Simulation summary

crystal	symmetry	theory	average volume per atom [Å^3/atom]	expt.
tetragonal HgBeS2	I-42d	r2SCAN+rVV10	19	-
BiNbO4	P-1	r²SCAN	14	volume = 13.55 Å³/atom (diffraction)
monoclinic Dy2CO	C2/c	r²SCAN	15	-
monoclinic PdNb2O6	C2/c	r2SCAN+U	15	-
monoclinic Ag2CdSiTe3S	Cm	HSEsol	28	-
monoclinic GaAlTe3	Cc	r²SCAN	32	-
triclinic KSn(SO4)F	P-1	r2SCAN+rVV10	16	volume = 16.49 Å³/atom (diffraction)
tetragonal Tc5Si3	I4/mcm	r²SCAN	13	-
monoclinic La3Ga4Ge4	P2/m	r²SCAN	24	-
orthorhombic Y3AlO6	Cmc21	r²SCAN	13	-
pyroxene SrCoGe2O6	-	r2SCAN+U	13	-
InTa2Se4	Imm2	r2SCAN+rVV10	24	-